DFT results

BaZrF6 (space group Cmme) (+1.5% biaxial strain in the (001) plane) was studied in mBEEF, where its strain energy equals 2.133 meV per atom and its average in-plane stress (σ_xx + σ_yy)/2 (tensile > 0) equals 1.698 GPa.
TiClI3 (space group P6_3mc, #186) (at 3 gigapascals) was studied in HSE06+D3, where its calculated E_g (direct) equals 2.419 eV.
Sr2AlNbO6 (space group Fm-3m) was studied in B1WC, where its calculated VBM–CBM gap equals 4.49 eV.
Within HSE06, Mg2HfTiO6 (space group R3, #146) is found to have a calculated VBM–CBM gap of 5.62 eV.
Within r2SCAN, Ca2InSbO6 (space group C2/m, #12) ((100) biaxial strain, ε = -0.8%) is found to have a maximum first-shell bond length around oxygen of 2.416 angstrom and a perpendicular strain ε_⊥ along the (100) normal of 0.669 %.
Cs2TlVSe4 (space group I-42m, #121) (at 1 gigapascals) was studied in r2SCAN, where its length of lattice vector a equals 8.438 angstrom, its c lattice constant equals 7.674 angstrom, its density ρ equals 5.088 g/cm^3, its ⟨d_NN⟩ equals 2.682 angstrom, its distance from thallium to the closest atom in its first coordination shell equals 3.042 angstrom and its maximum first-shell bond length around thallium equals 3.042 angstrom.
CdZn3TeSe3 (space group Pm, #6) was studied in HSE06 (remark: without LO-TO splitting), where its highest optical phonon frequency at Γ equals 212 cm-1.
Within r2SCAN, NbRu3Si4 (space group R3, #146) is found to have a density of electronic states g(E) within roughly 0.2 eV on either side of the Fermi level of 0.509 states/eV per atom.
SrPdCuGe2 (space group I-4m2, #119) was studied in SG4, where its atomic volume equals 18.8 A^3/atom.
skippenite (Bi2Se2Te) (space group R-3m, #166) ((0001) biaxial strain, ε = +1.5%) was studied in LDA (remark: without LO-TO splitting), where its highest optical phonon frequency at Γ equals 163 cm-1. In experiments on unstrained Bi2Se2Te (rhombohedral tetradymite-type, R-3m), the highest zone-centre phonon is 159 cm⁻¹ (300 K, polarised micro-Raman).
PtZnIn (space group F-43m, #216) was studied in r2SCAN, where its atomic volume equals 19.6 A^3/atom.
Pb2LaNbO6 (space group I4/m) was studied in PBEsol, where its lowest ω_opt(Γ) (< 0 if imaginary) equals -136.4 cm-1.